Computed values

We ran DD-r2SCANH with spin-orbit coupling on Ca2CdP2 (Cmc2_1) and found that its computed band gap is 2.22 eV. Measurements on it find an optical gap of 1.98 eV (at an unstated temperature, by optical measurements).
When Li2BaSiTe4 (I-42m) is calculated with HSE06+D3, the computed band gap is 1.22 eV.
We ran DD-RSH-CAM with spin-orbit coupling on CsCd4As3 (P4/mmm) and found that its computed band gap is 0.84 eV.
When CsAg3Se2 (C2/m) is calculated with HSE, the computed band gap is 0.97 eV.
We ran HSE on BiScTe3 (R3m) and found that its computed band gap is 1.31 eV.
When CaPdF6 (R-3) is calculated with HSE, the computed band gap is 4.51 eV.
When MgIn8Ga16Al6TeO48 (C2) (no spin) is calculated with r2SCANh, the computed band gap is 2.62 eV.
We ran HSE on LiSO3F (C2/m) and found that its computed band gap is 8.20 eV.
When Bi25O38 (P1) is calculated with r²SCAN, the computed band gap is 0.80 eV.
We ran HSE on CsAlBr4 (Pnma) and found that its computed band gap is 5.63 eV.
We ran HSE on ordered CuTe0.75Se0.25 (Pmn2_1) and found that its computed band gap is 0.00 eV.
When Sc2GeS (I4_1/amd) is calculated with HSE, the computed band gap is 0.00 eV.
When chalcopyrite MgSnP2 is calculated with HSE, the computed band gap is 2.13 eV.
When PbZrO3 (I4/m) is calculated with HSE, the computed band gap is 3.38 eV.
When Al2Si2O7 (C2/c) is calculated with DD-RSH-CAM, the computed band gap is 9.75 eV.
We ran r2SCAN+rVV10 on TlO(CH4N2)(CH4PO3N2)(CH5PO3N2)2(OH)2 (P1) and found that its computed band gap is 0.09 eV.
When Ga5As3Te3 (Cm) is calculated with HSE, the computed band gap is 0.84 eV.
When Bi4SnS7 (P-3m1) is calculated with HSE06+D3, the computed band gap is 0.95 eV.
When MgBeSn2P4 (I-4) is calculated with HSE, the computed band gap is 1.88 eV.
We ran HSE on Pd6Ag2S (Cmmm) and found that its computed band gap is 0.00 eV.
When Zn2As2O7 (C2/c) is calculated with HSE, the computed band gap is 4.20 eV.
When orthorhombic ZnSiN2 (Pna2_1) is calculated with HSE, the computed band gap is 4.85 eV.
When TlCu3Te3 (R-3) is calculated with HSE, the computed band gap is 0.00 eV.
We ran HSE06+D3 on CuIn3Sb2Te2 (P-4m2) and found that its computed band gap is 0.72 eV.
We ran HSE on RaTiO3 (R3m) and found that its computed band gap is 4.55 eV.
We ran r²SCAN on MgVO3 (Cmcm) and found that its computed band gap is 1.83 eV.
When Mg16OTe8S7 (I-4) is calculated with HSEsol, the computed band gap is 2.68 eV.
We ran HSE on PbSb4Te7 (P-3m1) and found that its computed band gap is 0.33 eV.
We ran r2SCANh on ordered SrGe0.9375Si0.0625O3 (Fm-3m) and found that its computed band gap is 2.09 eV.
When VMoSi4 (P2) is calculated with r²SCAN, the computed band gap is 0.00 eV.
We ran r²SCAN on triclinic La2W2O9 and found that its computed band gap is 3.47 eV.
When Sr2Fe2O5 (Pbam) is calculated with HSE, the computed band gap is 3.71 eV. In experiments on Sr2Fe2O5 (Ima2), the band gap is 2.0 eV (film, optical transmission edge).